Calculated properties

crystal; space group; system; functional; remark; result; experiment
3R-MoS2; R3m; sheet, 4 layers; LDA; doubtful; electron affinity (EA) 4.68 eV; MoS2 (P63/mmc): electron affinity 4 eV
SnGeSiN₄; -; thin film exposing the (100) face, thickness ≈ 14 Å, indices referred to the ordered cell, Pb substituted for the outermost Sn; PBEsol; -; density of states within about 0.2 eV of the Fermi energy 0.441 states/eV per atom; -
Z-phase NbCrN; -; Cu_Cr, doped with 12.5% copper and biaxially strained by -1.2% in the (001) plane; PBE; -; density of states within about 0.4 eV of the Fermi energy 0.446 states/eV per atom; -
ordered InTe₀.₅Se₀.₂₅S₀.₂₅; Cm; 2D sheet, 1 monolayer; r2SCAN+D3(BJ); -; theoretical energy band gap 1.39 eV; -
Tl-Bi compound TlBi; F4̄3m; (110) surface, thickness t = 12.4 Å; PBE; -; theoretical energy band gap 0.00 eV; -
CrMoN2; P63/mmc; (10-10) surface, 9.6 Å film; PBE; doubtful; density of states within about 0.2 eV of the Fermi energy 0.677 states/eV per atom; -
gallium aluminum oxide (GaAlO₃); R3c; Hg_Ga, sublattice concentration 1/8; WC; -; "total magnetization of the cell 1 μ_B; maximum local spin moment 0.140 μ_B"; -
SrCl₂ (strontium dichloride); Pnnm; (100) surface, thickness t = 16.5 Å; r2SCAN; -; electron affinity (EA) 2.11 eV; -
(010) In₂GaP₂As surface; Imm2; thickness t = 12.3 Å; PBEsol; -; "⟨d_NN⟩ 2.437 Å; slab thickness between the outermost nuclei 10.51 Å; minimum interatomic distance 2.358 Å"; -
CuO (copper monoxide); P6₃mc; Ga_Cu, with 12.5% gallium; LDA; -; "a 3.092 Å; lattice parameter c 5.165 Å; ⟨d_NN⟩ (dopant site, 4-fold coordination) 1.859 Å; change in average atomic volume 0.802 %"; -
Rh-Pb compound RhPb₂; I4/mcm; (101) surface, thickness t = 4.5 Å; PBEsol; -; E_vac − E_F 4.13 eV; -
Mn₂P (dimanganese phosphide); P6̄2m; Se_P (site 1 of 2), with 11.1% selenium; PBEsol; -; "density of states within about 0.4 eV of the Fermi energy 0.907 states/eV per atom; electron spin polarization in an energy window around E_F 26.21 %; total magnetization of the cell 32.86 μ_B; maximum local spin moment 2.750 μ_B"; -
ordered Ge₀.₇Si₀.₃; Cm; B_Si (site 1 of 3), sublattice concentration 1/9; MACE-MPA-0 (machine-learned potential); -; substitutional energy 1.12 eV; -
ordered NaAlSi₀.₅Ge₀.₅; P4mm; Na_Ge[0], 24-atom supercell, referenced to the pure elements; LDA; doubtful: it includes the strain energy of another functional's geometry; ΔE_f 1.77 eV; -
HfSiC2; R3m; -; r2SCAN; doubtful; orientationally averaged effective hole mass (harmonic average) 1.289 m_0; -
NbSe₂ (niobium(IV) selenide); -; As_Se in a sheet, with 12.5% arsenic; GFN1-xTB (tight binding); -; density of states within about 0.4 eV of the Fermi energy 0.856 states/eV per atom; -
Ni-Sn compound Ni₃Sn; P6₃/mmc; -; PBE; -; density of states within about 0.4 eV of the Fermi energy 0.759 states/eV per atom; -
(0001) C40 vanadium disilicide surface; P6₄22; thickness t = 8.5 Å; PBEsol; -; net spin moment 0.23 Bohr magnetons per atom; -
TiNbN2; I41/amd; (001) surface, 8.6 Å film; r2SCAN; -; "⟨d_NN⟩ 2.114 Å; slab thickness between the outermost nuclei 6.806 Å; minimum interatomic distance 2.028 Å"; -
PbSb₂O₆ (lead metaantimonate); P3̄1m; -; PBEsol; -; "theoretical widest band gap in the vicinity of the Fermi level 2.075 eV; theoretical HOMO-LUMO gap 2.075 eV"; optical gap 3.54 eV (taking the edge as indirect, at an unstated temperature, by diffuse reflectance, on a powder)
rock-salt vanadium(IV) carbide; Fm3̄m; -; SCAN; -; density of states within about 0.4 eV of the Fermi energy 0.550 states/eV per atom; -
calcite CaCO3; R-3c; neutral C vacancy, 40-atom cell, from the pure elements; MACE-MPA-0 (machine-learned potential); -; ΔE_f 9.32 eV; -
rock-salt ZnO; Fm-3m; H substituting for O, 12.5% H; PBEsol; -; "theoretical widest band gap in the vicinity of the Fermi level 1.814 eV; theoretical HOMO-LUMO gap 0.000 eV"; undoped ZnO (hexagonal): band gap 3.2 eV (300 K, direct)
antifluorite Mg2Ge; Fm-3m; neutral Mg vacancy, 24-atom cell; PBEsol; doubtful; "total magnetization of the cell 0.149 μ_B; maximum local spin moment 0.011 μ_B"; -